Calculated properties

Mo2SeTe3 in P-3m1 by HSE => theoretical largest spacing between adjacent energy levels near the Fermi level 0.699 eV, theoretical electronic gap between occupied and empty levels 0.699 eV
ordered Ga0.2Al0.8P0.8As0.2 in R3m, (11-20) slab, t_film = 5.8 Å by GGA-PBEsol => E_vac − E_VBM 5.54 eV
cubic GaAs, gallium-site germanium, 1 in every 16 substituted by r²SCAN => theoretical largest spacing between adjacent energy levels near the Fermi level 0.751 eV, theoretical electronic gap between occupied and empty levels 0.000 eV; vs experiment: undoped GaAs (F-43m): band gap 1.4 eV (300 K)
Al2B2PN3 in P3m1 by GGA-PBE => cell volume per atom 10.0 Å³/atom
RuNiGe2 in Pmn21, (010) surface, 5.6 Å film by MS2 (remark: doubtful: it includes the strain energy of another functional's geometry) => γ_surf 2.64 J m-2
SnO2 in P3221 by SevenNet-0 (machine-learned potential) => cell volume per atom 17.7 Å³/atom; vs experiment: SnO2 (P42/mnm): volume 11.91 Å³/atom (diffraction)
WCu5 in P6322 by GGA-PBE => E_f 0.34 eV per atom
SrMg in Cmmm by r²SCAN => cell volume per atom 36.9 Å³/atom